[r2SCAN] antiperovskite Sc3AlC in Pm-3m: shear modulus = 90.4 GPa, Young's modulus = 211 GPa
[r²SCAN+rVV10] TaO2F in Pc, No. 7: volume = 12.7 Å³ per atom
[r²SCAN+rVV10] CsCu3S4 in P6/mmm: formation energy = -0.43 eV per atom
[PBEsol+DMFT at 600 K with a fixed double counting] Co4Te3Se in Pmm2, double counting: fixed, kelvin: 600: magnetic ions' share of the states at the poorer edge of the gap by DMFT, taken as 0 if there is no gap or a wide band sets it = 0.0 %
[r2SCAN] RbGdS2 in R-3m, No. 166: volume = 28.1 Å³ per atom; vs measured: volume 27.71 Å³/atom (293 K, diffraction)
[r²SCAN+D4] AsI3 in P-1, No. 2: density = 4.69 g/cm³, energy above competing phases = 15 meV/atom; vs measured: AsI3 (hexagonal, R-3): density 4.73 g/cm³ (298 K)
[r²SCAN+U] LiMn3O6 in C2/m, No. 12, element: Li: mean binding energy of the Li = 3.54 eV per atom, mean voltage for removing all the Li = 3.54 V, swelling with the Li, against the emptied crystal = 8.1 %, energy above rivals with all the Li removed = 52 meV per atom, mean voltage of taking out all its Li = 3.54 V
[r2SCAN] CsMn4AsS3 in Amm2, No. 38: density = 3.44 g/cm³, energy above competing phases = 14 meV/atom, cohesive energy = 3.83 eV/atom
[r2SCAN] Mn2N in P4_2/mnm, No. 136: density = 6.03 g/cm³, energy above competing phases = 5 meV/atom, cohesive energy = 4.24 eV/atom, states at Fermi level = 0.29 per eV per atom; vs measured: Mn2N (phase not stated): density 6.51 g/cm³ (X-ray)
[r2SCAN] RuOF3 in Immm: formation energy = -1.66 eV per atom
[PBE] KLuTe2 in R-3m: formation energy = -1.33 eV per atom
[r²SCAN+rVV10] Cs3Y7Se12 in Pnnm: magnetic moment = 0.00 μB per atom
[r2SCAN] Li2MnOS in I212121: formation energy = -1.66 eV per atom
[PBE] β-KSiH3 in Pnma, No. 62: formation energy = -0.14 eV per atom
[r2SCAN] GdPt2 in Pnma, No. 62: formation energy = -1.02 eV per atom; vs measured: GdPt2 (Fd-3m): formation enthalpy -299.9 kJ/mol (powder, direct synthesis calorimetry)
[r²SCAN+rVV10] PbSO3 in Pnma, No. 62: formation energy = -1.45 eV per atom; vs measured: formation enthalpy -657 kJ/mol (298.15 K)
[r2SCAN] Tl3CuF6 in C2/m: largest atomic moment = 1.13 μB, magnetisation = 0.00 T, lead of parallel spins over the best other order = -37 meV per magnetic atom
[r²SCAN+rVV10] InPaO4 in P2/c: calculated least direct gap = 3.62 eV
[r2SCAN] Co2O3 in R-3c: magnetic moment = 0.00 μB per atom
[r²SCAN+U] Ba2CrOsO6 in P-3m1: volume = 13.2 Å³ per atom
[r2SCAN] CaMgMnBi2 in P-3m1, No. 164: largest atomic moment = 4.36 μB, magnetisation = 0.00 T, lead of parallel spins over the best other order = -183 meV per magnetic atom
[HSE06+D3] BePtBr4 in C2/c, No. 15: calculated least direct gap = 2.95 eV, calculated band gap with spin-orbit coupling = 2.81 eV, density = 5.63 g/cm³, energy above competing phases = 47 meV/atom
[r²SCAN0] cubic BaCl2 in Fm-3m: volume = 32.8 Å³ per atom; vs measured: volume 32.95 Å³/atom (diffraction)
[HSE06] RbScHfO4 in P2_1/m, No. 11: magnetic moment = 0.00 μB per atom